Calculated properties

| Compound | Symmetry | Case | Theory | Remark | Largest local spin magnetic moment μ_spin [μB] | measured |
|---|---|---|---|---|---|---|
| ScBi2FeO6 | R3 | - | HSE06 hybrid DFT | not the ground state | 3.983 | - |
| Na10EuPb12 | I-43m, cubic | - | PBE+U | - | 6.750 | - |
| rutile MnF2 | - | (001) biaxial strain, ε = +3.6% | PBE+U | not the ground state | 4.511 | unstrained MnF2 (rutile, P42/mnm): ordered moment = 5 μB (for Mn) |
| NiBrI | R3m, rhombohedral | (0001) biaxial strain, ε = +1.5% | vdW-DF-C09 | - | 1.277 | - |
| BiNi3F12 | Im-3m | - | r2SCAN meta-GGA | - | 1.880 | - |
| Y4MnCuTi2O12 | P-1, triclinic | - | DFT (PBE) | - | 3.650 | - |
| HCrO2 | I4/m, tetragonal | - | r2SCAN+rVV10 | - | 2.900 | - |
| FeOs2VO8 | Cmcm, orthorhombic | - | r2SCAN meta-GGA | - | 3.880 | - |
| Rb3MnF6 | I4/mmm, tetragonal | - | DFT (PBE) | - | 3.846 | - |
| olivine-type LiNiPO4 | - | - | DFT (PBEsol) | not the ground state | 1.606 | ordered moment = 2.2 μB (olivine, for Ni) |
| LaFeAl2O6 | Fm-3m, cubic | - | DFT (PBE) | not the ground state | 3.814 | - |
| EuS | Fm-3m, cubic | - | DFT (PBE) | - | 7.053 | - |